Formula & Symmetry & System & experimental value & Method & Remark & Result \\
\hline
cubic Laves phase YCo2 & Fd-3m & +1.6% biaxial strain in the (111) plane, other dimensions held & - & GGA-PBEsol & - & near-Fermi-level density of states (DOS, window half-width ≈ 0.2 eV) 1.290 states/eV per atom; electron spin polarization in an energy window around E$_F$ -56.63 %; maximum local spin moment 1.130 μ_B; avg. in-plane stress (+ = tension) 4.079 GPa \\
Mg$_2$Cd$_3$Te$_5$ & No. 160 & (0001) plane strained biaxially by +2.4% & - & PET-OMAD-S (machine-learned potential) & - & cell volume per atom 34.8 Å³/atom \\
NbYO$_4$ & No. 115 & - & - & TPSS & doubtful & average electron effective mass 0.64 mₑ \\
Mo$_{10}$B$_4$AsP & No. 97 & +2% [100] uniaxial strain, lateral dimensions fixed & - & r2SCAN+D3(BJ) & - & calculated electronic band gap 0.00 eV \\
AuIn2 & Pnma & +1% biaxial strain in the (010) plane & - & r²SCAN & doubtful & near-Fermi-level density of states (DOS, window half-width ≈ 0.4 eV) 0.373 states/eV per atom \\
C$_9$H$_{11}$ClN$_2$O & No. 2 & - & - & SCAN+rVV10 & - & calculated E$_g$ (direct) 3.138 eV \\
BiSeI & No. 11 & (100) plane strained biaxially by +1% & unstrained BiSeI (Pnma): volume 32.34 Å³/atom (293 K, diffraction) & r2SCAN+D3(BJ) & - & cell volume per atom 36.2 Å³/atom \\
Cd$_3$SbBr$_3$ & No. 221 & (111) plane strained biaxially by -3.6% & - & DFT-LDA & - & near-Fermi-level density of states (DOS, window half-width ≈ 0.2 eV) 0.188 states/eV per atom \\
AlBiO$_3$ & No. 11 & - & - & r2SCAN+D3(BJ) & - & formation energy from the elements -2.31 eV/atom \\
BiIn$_2$Cu & No. 160 & - & - & GGA-PBEsol & - & cell volume per atom 24.0 Å³/atom \\
VLuNO & No. 123 & (001) plane strained biaxially by +3% & - & HSE & - & net magnetization 0.00 Bohr magnetons per atom \\
cubic MnKCl$_3$ & - & P = 4 GPa & - & DFT-LDA & doubtful & average electron effective mass 2.40 mₑ \\